Calculated properties

At the r2SCAN meta-GGA level, La₂Ni₃As₄ in P4̄m2 shows a V/N of 18.6 Å³ per atom.
According to r²SCAN+D4, C₇H₁₂N₂Cl₂ in Cmcm has a V/N of 10.5 Å³ per atom.
At the r²SCAN+U level, Ni₈O₉ in P1̄ shows a V/N of 9.4 Å³ per atom.
According to r2SCAN meta-GGA, Hf3GeN in Cmcm has a V/N of 16.1 Å³ per atom.
According to r2SCAN meta-GGA, NbW₂O₃ in P4/mmm has a V/N of 11.9 Å³ per atom.
At the DFT (PBE) level, SrRe2P2 in I4/mmm shows a V/N of 19.2 Å³ per atom.
At the r2SCAN meta-GGA level, ScCoInAl4 in P4/mmm shows a V/N of 16.9 Å³ per atom.
According to DFT (PBE), TaO in Pm3̄m (spin-paired calculation) has a V/N of 12.6 Å³ per atom. In the lab, TaO (Fm-3m) shows a volume of 10.50 Å³/atom (diffraction).
According to DFT (PBE), Rb₂MnI₆ in Fm3̄m has a V/N of 42.1 Å³ per atom.
At the r²SCAN+rVV10 level, Tl₃ThF₇ in Cmcm shows a V/N of 17.4 Å³ per atom. Experimentally, Tl3ThF7 (P21/m) has a volume of 17.95 Å³/atom (293 K, diffraction).
According to r²SCAN+rVV10, (ClO₂)ClO₄ in P1 has a V/N of 14.6 Å³ per atom.
At the r2SCAN meta-GGA level, Mn₈Zn₅Al₃ in Pm3̄m shows a V/N of 14.2 Å³ per atom.
At the r²SCAN+rVV10 level, YAuTe₂ in P3m1 shows a V/N of 30.4 Å³ per atom.
According to r²SCAN+rVV10, Rb₂Ba₄S₅ in P3̄m1 has a V/N of 33.5 Å³ per atom.
According to r2SCAN meta-GGA, Yb₂Ga₃Pb₃ in Pmmm has a V/N of 23.9 Å³ per atom.
According to r²SCAN+U, alpha-AgVO₃ in C2/c has a V/N of 14.5 Å³ per atom. In experiments on it, the volume is 14.08 Å³/atom (diffraction).
At the r²SCAN+U level, CoO in F-43m shows a V/N of 11.9 Å³ per atom. In experiments on CoO (Fm-3m), the volume is 9.71 Å³/atom (diffraction).
According to DFT (PBEsol), Nb₂N₃ in Pnma has a V/N of 9.8 Å³ per atom.
At the r2SCAN meta-GGA level, LiLuBeAs₂ in P3m1 shows a V/N of 17.9 Å³ per atom.
At the r2SCAN meta-GGA level, TlSr₄BiCu₂O₁₀ in I4/mmm shows a V/N of 13.8 Å³ per atom.
At the r²SCAN+U+rVV10 level, Ag₂MoCl₆ in R3̄ shows a V/N of 22.9 Å³ per atom.
According to r2SCAN meta-GGA, Ti2VCo6Ge3 in I4/mmm has a V/N of 12.1 Å³ per atom.
According to r²SCAN+rVV10, CsScI₃ in P6₃/mmc has a V/N of 39.3 Å³ per atom.
At the DFT (PBE) level, Ag₅PS₄Cl₂ in Amm2 shows a V/N of 22.2 Å³ per atom. In the lab, it shows a volume of 21.53 Å³/atom (diffraction).